crystal; space group; functional; V/N [Å³/atom]; measured
V4Fe5Al; P4/mmm; PET-OMat-S (machine-learned potential); 11.8; -
Heusler NbCo2Ga; -; PBEsol; 12.7; volume 13.17 Å³/atom (diffraction)
HfTiSe4; P2/m; rev-vdW-DF2; 23.1; -
Ag2Cu3; I4/mmm; r2SCAN; 13.8; -
MgAuZn2; I4/mmm; PBEsol; 15.5; -
Rb4ZnCdPbSn; Cm; r2SCAN; 41.1; -
Pb4MgS5; I4; PET-MAD-S 1.6 (machine-learned potential); 25.2; -
Ti4AgZn; P4/mmm; r²SCAN+D3(BJ); 16.2; -
Ag2BrI; P63mc; rev-vdW-DF2; 29.6; -
PtNiAl2; Fm-3m; r2SCAN; 13.2; -
InSe3; P1; PET-OMat-S+D3(BJ) (machine-learned potential); 28.1; -
Mg3NiPd2Ga3; P-62m; r2SCAN; 15.7; -
ZrTiFe2Ir2Ga2; P-4m2; HSE06; 14.0; -
Cs2WOBr3Cl2; Fmm2; r2SCAN; 32.6; -
HgZn3Te4; Pmm2; PBEsol; 29.3; -
Cd4HgSeTe4; Imm2; MS1; 33.8; -